Computed values

formula & symmetry & measured & method & result \\
\hline
LaRhSn$_{2}$ & Cmcm, no. 63 & - & DFT (r2SCAN) & mean atomic volume 24 Å³/atom \\
KNaCdTe$_{2}$ & I-4m2, no. 119 & - & r2SCAN+rVV10 shifted to the HSE06 gap & calculated optical absorption onset relative to E$_{g}$ 0.08 eV; direct-transition absorption onset at α = 10 × 10⁴ cm⁻¹ 2.81 eV; optical absorption coefficient for vertical transitions at a wavelength of 589 nm 2.1 per μm; ideal PCE at 0.5 μm absorber thickness (direct transitions only) 23.8 % \\
Au$_{3}$TaSe$_{4}$ & P-43m, no. 215 & - & r2SCAN+rVV10 shifted to the HSE06 gap & optical absorption coefficient for vertical transitions at a wavelength of 589 nm 4.8 per μm; ideal PCE at 0.5 μm absorber thickness (direct transitions only) 17.9 % \\
RbSrBO3 & P63/mmc & - & hybrid DFT (HSE06) & calculated energy band gap 4.8 eV \\
Ag$_{2}$As$_{2}$O$_{7}$ & Fd-3m, no. 227 & - & DFT (r2SCAN) & net magnetic moment μ 0.0 μB/atom \\
AgIrTe$_{4}$ & P2/m, no. 10 & - & r2SCAN+rVV10 & intraband plasma frequency 2.39 eV; √⟨v_F²⟩ 4.65 ×10⁵ m/s; interconnect figure of merit ρλ 42.2 ×10⁻¹⁶ Ω m²; lowest plasma frequency ω$_{p}$ 1.40 eV; Drude plasma energy (maximum over directions) 2.89 eV; resistivity × MFP along the best axis 31.5 ×10⁻¹⁶ Ω m² \\
Rb & Im-3m & volume 88.14 Å³/atom (77 K, diffraction) & DFT (r2SCAN) & mean atomic volume 95 Å³/atom \\
Ca₂ScGaSe₅ & Cmc2₁, no. 36 & - & r2SCAN shifted to the HSE06 gap & n$_{a}$(589 nm) 2.84; n (E ∥ b, λ = 589 nm) 2.72; c-axis refractive index at 589 nm 2.84 \\
Zr$_{3}$NiPt$_{2}$Ga$_{2}$Al & Amm2, no. 38 & - & DFT (r2SCAN) & Ga 4s orbital occupancy per atom 1.2; normalized first moment of the occupied Ga 4s projected density of states about E$_{F}$ -7.06 eV; Ga 4p orbital occupancy per atom 2.5; normalized first moment of the occupied Ga 4p projected density of states about E$_{F}$ -3.20 eV; Al 3p orbital occupancy per atom 2.4; normalized first moment of the occupied Al 3p projected density of states about E$_{F}$ -3.28 eV \\
barium sulfite & P2$_{1}$/m, no. 11 & - & r2SCAN shifted to the HSE06 gap & n$_{∞}$ 1.74; optical permittivity ε$_{opt}$ 3.04; refractive index n (λ = 589 nm) 1.77; birefringence in the long-wavelength limit 0.086; birefringence Δn at 589 nm 0.089; Abbe number 52 \\
TmPd₂Ge & Pnma, no. 62 & - & DFT (r2SCAN) & reflectance (λ = 450 nm) 48 %; reflectance (λ = 550 nm) 53 %; reflectance (λ = 633 nm) 54 %; reflectance (λ = 650 nm) 53 % \\
La$_{4}$Pt$_{2}$In$_{5}$ & P2/m, no. 10 & - & DFT (r2SCAN) & bulk resistivity times mean free path along the axis where the product is largest 28.8 ×10⁻¹⁶ Ω m² \\